| Crystal | Symmetry | System | Functional | Remark | Result | expt. |
|---|---|---|---|---|---|---|
| Zr2Ti3Si4 | P2_1/c | (010) slab, 10.2 Å film | r2SCAN meta-GGA | - | work function Φ 3.21 eV | - |
| BaAg2Sb2 | P4/nmm | - | r2SCAN meta-GGA | - | near-Fermi-level density of states (DOS, window half-width ≈ 0.2 eV) 0.323 states/eV per atom | - |
| Ca3AuSn3Ge2 | P31m | scandium at the calcium position (Sc_Ca), 1 in 9 | HSE06 hybrid DFT | - | substitution energy E_sub 0.35 eV | - |
| CaHfCu4Al2 | P-6m2 | - | GGA-PBEsol | - | near-Fermi-level density of states (DOS, window half-width ≈ 0.4 eV) 0.444 states/eV per atom | - |
| MgHgZn2Se2S2 | Cm | - | vdW-DF-C09 | - | volume 23.7 Å^3/atom | - |
| AgZnVO4 | I-4 | (100) slab, 5.1 Å film | GGA-PBEsol | - | conduction band minimum below the vacuum level 4.59 eV | - |
| ordered CdSe0.5Te0.5 | I-42d | sulfur at the tellurium position (S_Te), 1 in 8 | HSE06 hybrid DFT | - | calculated E_gap (HOMO-LUMO) 1.439 eV | - |
| WIr3 | Pmmn | - | PET-OMAD-S (machine-learned potential) | - | volume 14.3 Å^3/atom | WIr3 (P63/mmc): volume 14.35 Å³/atom (diffraction) |
| IrPt4Pd3 | I4/mmm | (100) slab, 3.9 Å film | r2SCAN meta-GGA | - | average nearest-neighbor distance 2.656 angstrom; vertical distance between the film's topmost and bottommost nuclei 2.931 angstrom; shortest interatomic distance 2.602 angstrom | - |
| ordered Sn0.1875Ge0.8125 | Cm | indium at the tin position (In_Sn) (site 1 of 3), 1 in 6 | HSE06 hybrid DFT | - | calculated E_gap (HOMO-LUMO) 0.000 eV | - |
| ordered Hf0.5Zr0.5Ag | P4mm | (110) slab, 9.7 Å film | WC | - | near-Fermi-level density of states (DOS, window half-width ≈ 0.2 eV) 0.740 states/eV per atom | - |
| RbGaPH | P3m1 | Cs substituting for Rb, 1 in 9 | SCAN+rVV10 | doubtful: it includes the strain energy of another functional's geometry | substitution energy E_sub 0.10 eV | - |
| BaAuO2 | R-3m | - | r2SCAN meta-GGA | - | near-Fermi-level density of states (DOS, window half-width ≈ 0.2 eV) 1.532 states/eV per atom; average Fermi velocity 1.503 10⁵ m/s | - |
| Mo2GaB | P6_3/mmc | (11-20) slab, 7.7 Å film | r2SCAN meta-GGA | - | average nearest-neighbor distance 2.246 angstrom; vertical distance between the film's topmost and bottommost nuclei 6.447 angstrom; shortest interatomic distance 2.099 angstrom | - |
| Cd4MgZn3O8 | P1 | - | r2SCAN meta-GGA | - | average bond length from Mg to its 4 closest atoms 1.971 angstrom | - |
| BaAl2S4 | P4/nbm | - | SevenNet-l3i5+D3(BJ) (machine-learned potential) | - | bulk modulus K 34 GPa | - |